{"compound": "Au₄Ag", "space_group": "C2/m", "system": "under uniaxial strain of +1% in the [010] direction", "method": "EAM (force field)", "volume [Å³/atom]": 16.9}
{"compound": "face-centered cubic Co", "method": "DFT (PBE)", "volume [Å³/atom]": 10.9, "measured": "volume = 11.13 Å³/atom (diffraction)"}
{"compound": "ordered Mg₀.₇₅Zn₀.₂₅O", "space_group": "R-3m", "method": "PBE+D3(BJ)", "volume [Å³/atom]": 9.4}
{"compound": "NaInW₂O₈", "space_group": "P2/c", "system": "P2/c chemical order, 100% hetero-pairs", "method": "DFT-LDA", "volume [Å³/atom]": 11.8, "measured": "NaInW2O8 (P2/c): volume = 12.27 Å³/atom (diffraction)"}